Compound	Symmetry	System	experiment	Theory	Remark	Result
ilmenite-type LiNbO3(0001) surface	R-3	14.2 Å slab	bulk LiNbO3 (R3c): optical gap 3.8 eV (single crystal, onset of fundamental absorption, approximate)	GGA-PBE	-	theoretical bandgap 4.0 eV
AgCuS	Cmcm	-	a = 4.06, b = 6.66, c = 7.99 Å (diffraction, on the paper's own axes), density 6.26 g/cm³ (stromeyerite, from X-ray cell)	r²SCAN	-	length of lattice vector a 3.933 angstrom; b 6.769 angstrom; c lattice constant 8.265 angstrom; crystallographic density Dx 6.143 g/cm^3; mean nearest-neighbour distance 2.317 angstrom; minimum nearest-neighbour distance 2.256 angstrom
HfTiN	Cmmm	iron on the titanium site, 1 of 8 replaced	-	GGA-PBEsol	-	length of lattice vector a 6.882 angstrom; b 7.483 angstrom; c lattice constant 3.104 angstrom; avg. dopant–NN distance (3 neighbors) 2.026 angstrom; relative change in mean atomic volume -1.433 %
In12P6As3Bi2Sb	P1	-	-	revPBE	doubtful: it includes the strain energy of another functional's geometry	ΔEf -0.2 eV per atom